DFT results

r2SCAN+rVV10 gives BaGd₂Te₄ [Pnma, orthorhombic] a shear elastic modulus of 21 GPa and a modulus of elasticity in tension of 54 GPa.

DFT-PBE predicts that Ta2WB4 [Immm] has a magnetic moment per atom of 0.00 μB per atom.

DFT-r2SCAN predicts that CsTlF₄ [I4/mcm, tetragonal] has a magnetic moment per atom of 0.00 μB per atom.

DFT-r2SCAN predicts that Li2Ca [I4/mmm] has a magnetic moment per atom of 0.00 μB per atom.

DFT-r2SCAN gives KLaFe(CN)6 [P-31c] an atomic volume of 18.3 Å³/atom. In the lab, it shows a volume of 18.24 Å³/atom (150 K, diffraction).

DFT-PBE gives LaSeCl [Pnma, orthorhombic] a magnetic moment per atom of 0.00 μB per atom.

G0W0@r2SCAN gives NaInTe₂ [I-42d, tetragonal] (start: r²SCAN) a minimum direct G0W0 band gap (r2SCAN starting point) of 2.57 eV and a minimum direct gap minus fundamental gap from G0W0 on top of r2SCAN of 0.00 eV.

G0W0@r2SCAN predicts that CaHfF₆ [Fm-3m, cubic] (start: r²SCAN) has a minimum direct G0W0 band gap (r2SCAN starting point) of 11.92 eV and a minimum direct gap minus fundamental gap from G0W0 on top of r2SCAN of 0.00 eV.

DD-r2SCANH with spin-orbit coupling gives FrAuO2 [Cmcm] a DD-r²SCANH Eg(min. direct) − Eg(fundamental) of 0.38 eV.

DFT-r2SCAN predicts that K₇Cu₂F₁₁ [Amm2, orthorhombic] has an atomic volume of 16.8 Å³/atom.

DFT-HSE06 gives NaSrSb [F-43m, cubic] a computed band-gap energy of 2.17 eV.

DFT-r2SCAN predicts that Y₃Fe₄S₈ [C2, monoclinic] has a density ρ of 4.27 g/cc, an energy relative to the most stable decomposition products of 161 meV per atom and an E_coh per atom of 4.94 eV/atom.

DFT-r2SCAN gives K₂Ag [P6/mmm, hexagonal] a formation energy per atom of 0.22 eV/atom.

DFT-r2SCAN gives LiSrAlP₂ [I-4m2, tetragonal] a magnetic moment per atom of 0.00 μB per atom.

DFT-PBE predicts that Ba₂BiNbO₆ [R3, rhombohedral] has a magnetic moment per atom of 0.00 μB per atom.

DFT-PBE predicts that CrAsS4 [P2/c] has a density ρ of 3.06 g/cc, an energy relative to the most stable decomposition products of 85 meV per atom and an E_coh per atom of 3.53 eV/atom.